Computed values

Compound & Space group & Method & Remark & Result & experiment \\
\hline
CoRe$_{2}$O$_{8}$ & P$\bar{3}$m1, no. 164 & r2SCAN+U & the magnetic order is undecided & largest atomic moment 2.63 μB; magnetisation 0.19 T; lead of parallel spins over the best other order 0.0 meV per magnetic atom & saturation moment per atom = 0.1818 μB (powder, 2 K, VSM M-H curve to 9 T) \\
Ni2Mn3O8 & P4332 & r2SCAN+U & - & density 5.09 g/cm³; energy above competing phases 101 meV/atom & - \\